Computed values

At the SCAN level, monoclinic TaGeSi in C2/m, monoclinic shows a calculated E_gap of 0.00 eV. Measurements on TaGeSi (phase not stated) find a band gap of 0 eV (metallic, no gap).
At the r²SCAN+D3(BJ) level, orthorhombic ordered LaSBr₀.₅I₀.₅ in Pmm2, orthorhombic (remark: doubtful: it relaxed to a cell whose proportions differ from the given one's by over 8%) shows a volume of 34.9 Å³/atom.
At the r²SCAN level, AlB2 in P6/mmm (remark: without LO-TO splitting) shows a maximum zone-center phonon frequency (no LO-TO splitting) of 1003 cm^-1. When it is measured, the highest zone-centre phonon is 980 cm⁻¹ (hexagonal AlB2-type, Raman scattering).
According to DFT-LDA, trigonal ordered Si₀.₅Ge₀.₅ in P-3m1, trigonal has a volume of 20.9 Å³/atom.
According to PET-OMAD-S (machine-learned potential), rhombohedral InLuB₂O₆ in R-3, rhombohedral has a polycrystalline shear wave velocity of 3.011 km s⁻¹ and a Θ_D (elastic) of 451.0 K.
According to GGA-PBEsol, monoclinic ordered K₂Se₀.₅S₂.₅ in Cm, monoclinic has a volume of 26.4 Å³/atom.
According to HSE, tetragonal AuNiPd₄ in P4/mmm, tetragonal has a calculated E_gap of 0.00 eV.
According to r²SCAN+D3(BJ)-ATM, hexagonal AlCuSe₂ in P6₃/mmc, hexagonal has a static k value of 9.8. Experimentally, AlCuSe2 (I-42d) has a static permittivity of 8.28 (in the basal plane, polarised infrared reflectivity).
At the GGA-PBEsol level, LaHg3Al in I4mm (-1% biaxial strain in the (001) plane) shows a mean density of states in a window of roughly ±0.2 eV centred on E_F of 0.428 states/eV per atom, an E_strained − E_unstrained of 1.167 meV atom⁻¹ and an avg. in-plane stress (+ = tension) of -0.854 GPa.
According to BLYP, trigonal CdSe in P3₁21, trigonal has a volume of 27.7 Å³/atom. Experiment gives CdSe (P63mc) a volume of 28.05 Å³/atom (diffraction).
According to HSE, monoclinic Cd₃PCl₃ in Pm, monoclinic has a calculated direct gap E_g,dir of 2.049 eV, a directional harmonic mean hole mass ⟨1/m_h*⟩⁻¹ of 0.400 m_e, a polycrystalline shear modulus in the Voigt-Reuss-Hill approximation of 7.60 GPa, an E_VRH of 20.27 GPa, a Poisson's ratio ν_H in the Hill approximation of 0.333 and a polycrystalline P-wave velocity of 2.918 km s⁻¹.
According to GGA-PBEsol, cubic In₂AuPd in Fm-3m, cubic has a mean density of states in a window of roughly ±0.2 eV centred on E_F of 0.251 states/eV per atom, an average band velocity magnitude at E_F of 11.29 10⁵ m/s, an unscreened plasma energy averaged over polarisation directions of 6.890 eV and a (ρλ)_avg over directions of 12.15 10⁻¹⁶ Ω m².